Computed values

In2TaCl6 [I4/mmm] by r2SCAN+rVV10 → formation energy per atom -1.35 eV per atom
monoclinic ZrSnO4 [P2/c, no. 13] by r2SCAN+rVV10 → calculated density 6.26 g/cm³, formation energy with respect to competing phases 43 meV atom⁻¹, cohesive energy 6.31 eV per atom
rhombohedral antimony triiodide by HSE06 hybrid DFT → calculated minimum vertical gap between the valence and conduction bands 2.61 eV; vs experiment: band gap 2.2 eV
2H-molybdenum ditelluride [P6_3/mmc, no. 194] by vdW-DF-cx → V/N 24.7 Å^3/atom; vs experiment: volume 24.96 Å³/atom (diffraction)